Computed values

PBEsol run on Hf4NbGa3 (I4/mmm) finished: cell volume per atom = 18.0 Å3/atom
EAM (force field) run on Ta4CoNi (Cmme) finished: cell volume per atom = 15.6 Å3/atom
r2SCAN+rVV10 run on Cs2Tl2NiPdSe4 (Pmm2, orthorhombic) finished: cell volume per atom = 28.9 Å3/atom
PET-OMAD-S (machine-learned potential) run on Sc8TiP6 (R-3), at 1.5 GPa finished: cell volume per atom = 19.1 Å3/atom
PET-OMat-S (machine-learned potential) run on α-Ti3C2Si, pressurized to 6 GPa finished: cell volume per atom = 11.7 Å3/atom [experiment: Ti3C2Si (P63/mmc) at ambient pressure: volume = 11.89 Å³/atom (diffraction)]
r2SCAN+rVV10 run on C8H5NiS5 (P21, monoclinic), pressurized to 6 GPa finished: cell volume per atom = 11.1 Å3/atom [experiment: C8H5NiS5 (P21) at ambient pressure: volume = 14.36 Å³/atom (293 K, diffraction)]
HSE06 run on Ga2As2Se3Te3 (P2/m) finished: cell volume per atom = 26.0 Å3/atom
MACE-MPA-0 (machine-learned potential) run on Mo2Ru (P-3m1, trigonal) finished: cell volume per atom = 15.1 Å3/atom
PET-OMat-S (machine-learned potential) run on SrLa3Mg4 (I4/mmm) finished: cell volume per atom = 32.4 Å3/atom
PBEsol run on layered LiTiS2 (P-3m1) finished: cell volume per atom = 15.2 Å3/atom [experiment: volume = 16.03 Å³/atom (diffraction)]
PBE+U run on BaTmFe4O7 (P1, triclinic) finished: cell volume per atom = 14.2 Å3/atom
SevenNet-0+D3(BJ) (machine-learned potential) run on Ga4AlAs3Sb2 (Imm2, orthorhombic) finished: cell volume per atom = 25.0 Å3/atom
HSE06 run on Ca4Ti3O10 (I4/mmm, tetragonal), pressurized to 5 GPa finished: cell volume per atom = 11.5 Å3/atom
r²SCAN run on MgCd5O6 (P31m) finished: cell volume per atom = 15.6 Å3/atom
HSE06+D3(BJ) run on CI3F (Pnma, orthorhombic), pressurized to 4.5 GPa finished: cell volume per atom = 24.7 Å3/atom
rev-vdW-DF2 run on 2H-VS2 (P63/mmc, hexagonal) finished: cell volume per atom = 17.0 Å3/atom
r²SCAN run on SrCaMgAl7 (P-4m2, tetragonal), pressurized to 2 GPa finished: cell volume per atom = 21.4 Å3/atom
rev-vdW-DF2 run on ScAs3Se4Te2 (Cm, monoclinic) finished: cell volume per atom = 25.6 Å3/atom
HSE06+D3(BJ) run on C3H20N4Se10 (Fmm2, orthorhombic) finished: cell volume per atom = 15.2 Å3/atom
HSE06 run on MnAl6Si2 (P-62m, hexagonal) finished: cell volume per atom = 15.1 Å3/atom
r2SCAN+rVV10 run on La2NiVO6 (R-3), at 4.5 GPa finished: cell volume per atom = 11.4 Å3/atom
SCAN+rVV10 run on CoBiO3 (Pm-3m) finished: cell volume per atom = 10.6 Å3/atom
MACE-MPA-0 (machine-learned potential) run on Ca2La3YO8 (Amm2, orthorhombic) finished: cell volume per atom = 16.1 Å3/atom
MACE-MPA-0+D3(BJ) (machine-learned potential) run on K2HgSiSe4 (I-42m) finished: cell volume per atom = 27.2 Å3/atom